First-principles data

Mg$_{13}$In$_{3}$ (Amm2)
functional: r2SCAN meta-GGA
total magnetic moment per atom: 0.0 μB/atom

Mg2SnSiAs4 (I-4)
functional: r2SCAN+rVV10
formation energy from the elements: -0.4 eV atom⁻¹

3R beta-CuSCN (R3m)
functional: r2SCAN meta-GGA
volume: 17 A^3/atom
measured: CuSCN (Pbca): volume = 16.53 Å³/atom (diffraction)

Ca$_{2}$CdAs$_{2}$ (Cm)
functional: HSE06 hybrid DFT
calculated min. direct gap: 1.38 eV
calculated band gap in the presence of spin-orbit coupling: 1.30 eV
measured: band gap = 1.0 eV (UV/vis absorption)

Rh$_{3}$BiH (Pm$\bar{3}$m)
functional: r2SCAN meta-GGA
volume: 13 A^3/atom

Sr$_{2}$CuO$_{2}$Se (P4/mmm)
functional: r2SCAN meta-GGA
shear modulus: 45 GPa
elastic modulus: 113 GPa

PSe (P2$_{1}$/c), (100) surface
functional: r2SCAN+rVV10
surface energy σ: 0.1 J m-2

B1 rubidium iodide, (100) surface
functional: r2SCAN meta-GGA
valence band maximum below the vacuum level: 5.9 eV
measured: RbI (Fm-3m): ionisation energy = 7.12 eV (photoelectric threshold)

SiTe (Pnma)
functional: HSE06 hybrid DFT
calculated min. direct gap: 0.35 eV

Cu2HgO4 (I41/a), element: Cu
functional: PBEsol+U+V
average linear-response Hubbard U: 12.46 eV
metal–ligand Hubbard ⟨V⟩ (LR): 1.41 eV
d character of the VBM (PBEsol+U+V): 2 %

PaRu$_{2}$In (Fm$\bar{3}$m)
functional: r2SCAN meta-GGA
density: 12.37 g cm⁻³
energy relative to competing phases: 78 meV per atom
cohesive energy: 5.77 eV atom⁻¹
Fermi-level density of states: 0.33 per eV per atom

PZT 75/25 (I4mm), Ti antisite on the Pb site (Ti$_\text{Pb}$)
functional: the study of a defect (r2SCAN, against HSE06's band edges, with one trapped carrier's self-interaction removed)
defect formation energy at mid-gap under the most favorable growth conditions: 0.50 eV

Sr$_{3}$Al$_{3}$N$_{5}$ (P$\bar{1}$)
functional: HSE06 hybrid DFT
calculated bandgap: 3.4 eV

TaGe (P2$_{1}$3), interstitial Al atom (Al$_\text{i}$)
functional: r2SCAN meta-GGA
E$_{b}$ of one added Al atom: -2.60 eV
single-Al insertion potential: -0.87 V
relaxation volume of one Al interstitial: 16.0 Å3
change in the cell's net magnetic moment due to a single aluminum interstitial: 0.00 μ_B

CdAlSbSe (R3m)
functional: r2SCANh
volume: 29 A^3/atom

HgCd$_{5}$O$_{6}$ (C2/m), neutral O-site vacancy (V$_\text{O}$), at the O-rich extreme
functional: r2SCAN meta-GGA
energy of formation: 2.1 eV